First-principles data

Calculations on Fe6Sn2N [I4/mmm, #139] with r2SCAN yield a maximum local magnetic moment of 2.73 Bohr magnetons, a μ_0M_s of 0.00 T, an absolute spin polarisation at the Fermi level of 0.00 % and a ferromagnetic stabilization energy relative to the lowest competing magnetic order of -83 meV per magnetic atom.
With r2SCAN+rVV10, we obtain for CsSr5N10 [P4/nmm, #129] a volume per atom of 18.2 Å^3/atom.
Calculations on Ca2OTe [P4/nmm, #129] with r2SCAN yield a mass density of 4.05 g/cm^3, an E_hull (compound itself excluded from the hull) of 26 meV atom⁻¹ and a cohesive energy of 4.86 eV atom⁻¹.
With r2SCAN+rVV10, we obtain for AgZn2AlTe4 [P-42m] a ΔEf of -0.44 eV atom⁻¹.
With r2SCAN, we obtain for NbMo6S8 [P1] a bulk modulus B0 of 61 GPa.
With RPA, on RPBE's structures, we obtain for the (10-11) surface plane of LaPtP [P-6m2, #187] (sites: 1) a ΔE_H* (RPA) of -0.75 eV.
Calculations on AcTaO4 [P21/c, #14] with HSE06 yield a volume per atom of 14.3 Å^3/atom.
Calculations on CsReO4 [Pbcn] with r2SCAN+rVV10 yield a net spin moment of 0.00 μB/atom.
With HSE06, we obtain for Cs3Li2Te2 [I4/mmm] a calculated energy gap of 0.00 eV.
Calculations on Ir4Cu2Ga9 [P-4c2] with r2SCAN yield a mass density of 10.80 g/cm^3, an E_hull (compound itself excluded from the hull) of 118 meV atom⁻¹, a cohesive energy of 4.42 eV atom⁻¹ and an electronic DOS g(EF) of 0.25 per eV per atom.
With r2SCAN+rVV10, we obtain for Mg8InBi6 [R-3, #148] a shear modulus of elasticity of 16 GPa and a Young's modulus E of 43 GPa.
Calculations on Zr3Co4Si4 [Immm] with r2SCAN yield a ΔEf of -0.77 eV atom⁻¹.
Calculations on NaLi2Tl3Cu2In2S10 [C2, #5] with r2SCAN yield a volume per atom of 23.4 Å^3/atom.
Calculations on La4YON4 [C2/m] (start: r²SCAN) with G0W0 from r2SCAN yield an excited-electron lifetime at 2 eV from one-shot GW of 4.9 fs, an inelastic mean free path of electrons at 2 eV from one-shot GW of 2.2 nm, a G0W0 hole lifetime at 2 eV of 15.4 fs, a G0W0 hole inelastic mean free path at 2 eV of 2.0 nm and an inelastic mean free path of electrons at 5 eV from one-shot GW of 0.6 nm.
Calculations on Be2GeSiN4 [I-42m, #121] with r2SCAN yield a ΔEf of -1.08 eV atom⁻¹.
Calculations on Tl3Mo4O12 [R-3, #148] with r2SCAN+U yield a mass density of 5.67 g/cm^3 and an E_hull (compound itself excluded from the hull) of 16 meV atom⁻¹.
With r2SCAN+rVV10, we obtain for Mg2HgTe3 [Pnnm, #58] a volume per atom of 34.2 Å^3/atom.
Calculations on LiHfAl2 [Fm-3m, #225] with PBEsol yield a bulk modulus B0 of 77 GPa.
Calculations on Ca3BeV12O32 [P1] with HSE06 yield a ΔEf of -2.59 eV atom⁻¹.
With HSE06, we obtain for AgFeSe2 [Pna21, #33] a calculated minimum direct energy gap of 1.61 eV and a calculated Eg (with SOC) of 1.55 eV. As measured, AgFeSe2 (phase not stated) has a band gap of 0.23 eV.
With r2SCAN, we obtain for La2(O2)3 [R-3c] a ΔEf of -2.25 eV atom⁻¹.
Calculations on Ag3AsO4 [P-43n] with r2SCAN yield a volume per atom of 14.5 Å^3/atom. In experiments on it, the volume is 14.31 Å³/atom (diffraction).
With RPBE, we obtain for the (0 0 1) surface plane of MoIrPt2 [C2/m, #12] (slab: large) a DFT-RPBE H2O adsorption energy of -0.15 eV, a DFT-RPBE NH3 adsorption energy of -0.70 eV and a DFT-RPBE adsorption energy of H2O relative to that of NH3 of 0.55 eV.
With r2SCAN, we obtain for InGaO3 [C2/c] a volume per atom of 12.3 Å^3/atom. In the lab, InGaO3 (P63/mmc) shows a volume of 11.42 Å³/atom (diffraction).